Zr4CaN5 (space group #87) was studied in DFT-PBEsol (remark: without LO-TO splitting), where its highest-frequency Γ mode without LO–TO splitting equals 568 cm^-1.

C38H40Cl6N6O2S2 (space group #2) (under 2 GPa pressure) was studied in HSE06+D3(BJ) (remark: doubtful: the cell isn't fully relaxed; without LO-TO splitting), where its highest-frequency Γ mode without LO–TO splitting equals 3227 cm^-1.

Within MACE-MPA-0+D3(BJ) (machine-learned potential), In3AlCd2Se8 (space group #166) (remark: without LO-TO splitting) is found to have a highest-frequency Γ mode without LO–TO splitting of 279 cm^-1.

ZnWN2 (space group P63mc) was studied in MACE-MPA-0 (machine-learned potential) (remark: without LO-TO splitting), where its highest-frequency Γ mode without LO–TO splitting equals 721 cm^-1.

Within PET-OMAD-S (machine-learned potential), Cu3PSSe3 (space group Cm) (remark: without LO-TO splitting) is found to have a highest-frequency Γ mode without LO–TO splitting of 405 cm^-1.

Within DFT-PBEsol, CsRb2MnO4 (space group I-4) (remark: without LO-TO splitting) is found to have a highest-frequency Γ mode without LO–TO splitting of 780 cm^-1.

Within PET-MAD-S 1.6 (machine-learned potential), Mo3Nb2Ta (space group #10) (remark: without LO-TO splitting) is found to have a highest-frequency Γ mode without LO–TO splitting of 198 cm^-1.

Within PET-MAD-S 1.6 (machine-learned potential), VNb2TaN4 (space group #25) (under 3 GPa pressure) (remark: without LO-TO splitting) is found to have a highest-frequency Γ mode without LO–TO splitting of 753 cm^-1.

Within PET-OMat-S (machine-learned potential), MoTaZr2Ge2 (space group #26) (remark: without LO-TO splitting) is found to have a highest-frequency Γ mode without LO–TO splitting of 274 cm^-1.

ZnPb3S2Se2 (space group #160) was studied in PET-MAD-S 1.6 (machine-learned potential) (remark: without LO-TO splitting), where its highest-frequency Γ mode without LO–TO splitting equals 249 cm^-1.

Within DFT-PBEsol, lithium nitrate (LiNO3) (space group #167) (+1% axial strain in the [1-100] direction) (remark: without LO-TO splitting) is found to have a highest-frequency Γ mode without LO–TO splitting of 1410 cm^-1. Measurements on unstrained LiNO3 (R-3c) find a highest zone-centre phonon of 1385 cm⁻¹ (single crystal, polarized Raman spectroscopy).

Within MACE-MPA-0 (machine-learned potential), IrLiRbCl6 (space group #149) (remark: without LO-TO splitting) is found to have a highest-frequency Γ mode without LO–TO splitting of 321 cm^-1.

Bi4Au4Ba (space group #87) was studied in PET-OMat-S (machine-learned potential) (remark: without LO-TO splitting), where its highest-frequency Γ mode without LO–TO splitting equals 131 cm^-1.

SrReTeO6 (space group P312) was studied in DFT-r2SCAN (remark: without LO-TO splitting), where its highest-frequency Γ mode without LO–TO splitting equals 708 cm^-1.

PbRbIBr2 (space group #36) was studied in PET-OMat-S (machine-learned potential) (remark: without LO-TO splitting), where its highest-frequency Γ mode without LO–TO splitting equals 132 cm^-1.

CH3Cl (space group #14) (under 4 GPa pressure) was studied in DFT (LDA) (remark: without LO-TO splitting), where its highest-frequency Γ mode without LO–TO splitting equals 3074 cm^-1.

InAu2Pu2 (space group #127) was studied in DFT-PBEsol (remark: not the ground state; without LO-TO splitting), where its highest-frequency Γ mode without LO–TO splitting equals 136 cm^-1.

Within DFT-HSE06, AlNiPtRu (space group #216) (remark: without LO-TO splitting) is found to have a highest-frequency Γ mode without LO–TO splitting of 260 cm^-1.

Within PET-OMat-S (machine-learned potential), Ga4Ti5Hf (space group #83) (remark: without LO-TO splitting) is found to have a highest-frequency Γ mode without LO–TO splitting of 319 cm^-1.

Ti2N2BrI (space group #25) was studied in rev-vdW-DF2 (remark: without LO-TO splitting), where its highest-frequency Γ mode without LO–TO splitting equals 624 cm^-1.

Ni4Co4Mn (space group #139) was studied in DFT-PBEsol (remark: without LO-TO splitting), where its highest-frequency Γ mode without LO–TO splitting equals 271 cm^-1.

Pb2TlKBr6 (space group #146) was studied in PET-OMAD-S (machine-learned potential) (remark: without LO-TO splitting), where its highest-frequency Γ mode without LO–TO splitting equals 145 cm^-1.

Within rVV10, C8H5BrN2O6 (space group #2) (remark: without LO-TO splitting) is found to have a highest-frequency Γ mode without LO–TO splitting of 3142 cm^-1.

PdPt2Fe (space group #47) was studied in rVV10 (remark: without LO-TO splitting), where its highest-frequency Γ mode without LO–TO splitting equals 202 cm^-1.

Ba2ZnAl (space group Imm2) was studied in MACE-MPA-0 (machine-learned potential) (remark: without LO-TO splitting), where its highest-frequency Γ mode without LO–TO splitting equals 212 cm^-1.

CuCo3MoTa (space group #160) was studied in MACE-MPA-0 (machine-learned potential) (remark: without LO-TO splitting), where its highest-frequency Γ mode without LO–TO splitting equals 357 cm^-1.

Within PET-OMAD-S (machine-learned potential), Ag4TeO5 (space group #87) (remark: without LO-TO splitting) is found to have a highest-frequency Γ mode without LO–TO splitting of 647 cm^-1.

GaNi3Ir4 (space group #139) was studied in MACE-MPA-0 (machine-learned potential) (remark: without LO-TO splitting), where its highest-frequency Γ mode without LO–TO splitting equals 237 cm^-1.

Within PET-OMat-S (machine-learned potential), Ni7PtCuMn3 (space group #47) (remark: without LO-TO splitting) is found to have a highest-frequency Γ mode without LO–TO splitting of 278 cm^-1.

Within DFT-r2SCAN, Au3Ta5 (space group #123) (remark: without LO-TO splitting) is found to have a highest-frequency Γ mode without LO–TO splitting of 185 cm^-1.

PtSrBa (space group #129) was studied in PET-MAD-S 1.6 (machine-learned potential) (remark: without LO-TO splitting), where its highest-frequency Γ mode without LO–TO splitting equals 153 cm^-1.

Y2Ti6N (space group #164) was studied in HSE03 (remark: without LO-TO splitting), where its highest-frequency Γ mode without LO–TO splitting equals 577 cm^-1.